DFT results

- TlGaBi2 (P4/mmm), -1% biaxial strain in the (001) plane: DFT (LDA) (remark: doubtful) near-Fermi-level density of states (DOS, window half-width ≈ 0.2 eV) 0.443 states/eV per atom, average electron speed at the Fermi level 6.551 10⁵ m/s
- VTaSi2 (No. 65): DFT-PBEsol (remark: doubtful) near-Fermi-level density of states (DOS, window half-width ≈ 0.2 eV) 0.594 states/eV per atom
- Ba2ZrNbO6 (P4/mmm): AM05 near-Fermi-level density of states (DOS, window half-width ≈ 0.2 eV) 0.211 states/eV per atom
- FeCoPtNi (Pmmm): SCAN near-Fermi-level density of states (DOS, window half-width ≈ 0.2 eV) 0.436 states/eV per atom, average electron speed at the Fermi level 5.007 10⁵ m/s, spin polarization near the Fermi level -26.87 %, maximum spin magnetic moment on a single atom 3.158 Bohr magnetons
- CaF2-type nickel disilicide, at 12 gigapascals: DFT-PBE near-Fermi-level density of states (DOS, window half-width ≈ 0.2 eV) 0.290 states/eV per atom, average electron speed at the Fermi level 6.346 10⁵ m/s, polarization-averaged intraband plasma energy 5.413 eV, ⟨ρλ⟩ (orientational average) 13.29 10⁻¹⁶ Ω m²; vs experimental value: NiSi2 (Fm-3m) at ambient pressure: plasma energy = 4.6 eV
- In3Sn (No. 65), (010) plane strained biaxially by -1.5%: DFT-r2SCAN near-Fermi-level density of states (DOS, window half-width ≈ 0.2 eV) 0.404 states/eV per atom, average electron speed at the Fermi level 10.91 10⁵ m/s, average of the two in-plane principal stresses (tension taken as positive) -1.240 GPa
- fcc titanium: DFT-PBE near-Fermi-level density of states (DOS, window half-width ≈ 0.2 eV) 1.637 states/eV per atom, average electron speed at the Fermi level 3.567 10⁵ m/s
- Zr2Ti3N5 (C2/m): rVV10 near-Fermi-level density of states (DOS, window half-width ≈ 0.2 eV) 0.425 states/eV per atom
- TiCu2Al (P4/mmm): DFT-r2SCAN near-Fermi-level density of states (DOS, window half-width ≈ 0.2 eV) 0.806 states/eV per atom, average electron speed at the Fermi level 3.500 10⁵ m/s, G_VRH 54.22 GPa, Young's modulus (Voigt–Reuss–Hill average) 144.1 GPa, elastic stiffness constant C11 226.1 GPa, elastic stiffness constant C12 67.94 GPa
- NiAuMg2 (No. 123), (110) plane strained biaxially by +1%: DFT-PBE near-Fermi-level density of states (DOS, window half-width ≈ 0.2 eV) 0.470 states/eV per atom, average electron speed at the Fermi level 6.710 10⁵ m/s, ΔE vs. the undeformed cell 0.558 meV per atom, average of the two in-plane principal stresses (tension taken as positive) 0.571 GPa
- PdGa2Si2 (No. 164), at the lattice parameters of PdAl2Si2: DFT (LDA) near-Fermi-level density of states (DOS, window half-width ≈ 0.2 eV) 0.279 states/eV per atom
- SnV2S6, sheet: DFT-PBEsol near-Fermi-level density of states (DOS, window half-width ≈ 0.2 eV) 0.714 states/eV per atom, spin polarization near the Fermi level 61.23 %, maximum spin magnetic moment on a single atom 0.785 Bohr magnetons